Calculations on YFe5 (space group P6/mmm) (-2% biaxial strain in the (0001) plane) with PBEsol yield a DOS within ~0.2 eV of EF of 0.868 states/eV per atom, a spin polarization around the Fermi energy of 4.17 %, a max. atomic spin moment ms of 1.905 Bohr magnetons, an E_strain of 9.918 meV per atom and a half-trace of the in-plane stress tensor (compression negative) of -6.156 GPa.

When unstrained Fe1 Ni1 (alloy, Fm-3m) is measured, the ordered moment is 2.6 μB (for Fe, neutron diffuse scattering). Calculations on Fe1 Ni1 (space group #12) (biaxial ε∥ = +0.75%, (001) plane) with LDA yield a DOS within ~0.2 eV of EF of 0.839 states/eV per atom, a mean Fermi speed of 3.128 10⁵ m/s, a spin polarization around the Fermi energy of -62.22 % and a max. atomic spin moment ms of 2.691 Bohr magnetons.

With PBE, we obtain for C4 Co1 Sc3 (space group #71) (biaxial ε∥ = +2%, (001) plane) (remark: doubtful: the k-mesh, or the interpolation on it, may be too coarse) a DOS within ~0.2 eV of EF of 0.407 states/eV per atom.

Calculations on Ga1 Ge1 (space group #186) with rVV10 yield a DOS within ~0.2 eV of EF of 0.387 states/eV per atom.

Calculations on Fe2 I1 P1 (space group #166) with LDA yield a DOS within ~0.2 eV of EF of 1.054 states/eV per atom, a mean Fermi speed of 2.035 10⁵ m/s, a spin polarization around the Fermi energy of -23.95 % and a max. atomic spin moment ms of 0.775 Bohr magnetons.

Calculations on Bi1 Hf1 K1 La1 O6 (space group #216) (fixed KLaHfFeO6 cell) with vdW-DF-C09 (remark: doubtful) yield a DOS within ~0.2 eV of EF of 0.416 states/eV per atom.

Calculations on HfSi4CGe4 (space group R3m) with PBE yield a DOS within ~0.2 eV of EF of 0.434 states/eV per atom.

With PBEsol, we obtain for O1 Pb3 Si1 (space group #221) (remark: doubtful) a DOS within ~0.2 eV of EF of 0.219 states/eV per atom.

Calculations on Mn2 Ni5 Pt1 (space group #123) with BLYP yield a DOS within ~0.2 eV of EF of 0.946 states/eV per atom, a spin polarization around the Fermi energy of 8.65 % and a max. atomic spin moment ms of 3.179 Bohr magnetons.

With PBE, we obtain for Ba2Pd4PSb3 (space group P4mm) (on the lattice of Ba2Pd4PAs3) a DOS within ~0.2 eV of EF of 0.404 states/eV per atom.

With PBEsol, we obtain for Cl6 Rb2 W1 (space group #225) (fixed Cs2WCl6 cell) a DOS within ~0.2 eV of EF of 1.270 states/eV per atom.

Calculations on Pd1 Pt1 Te4 (space group #10) with PBEsol yield a DOS within ~0.2 eV of EF of 0.451 states/eV per atom.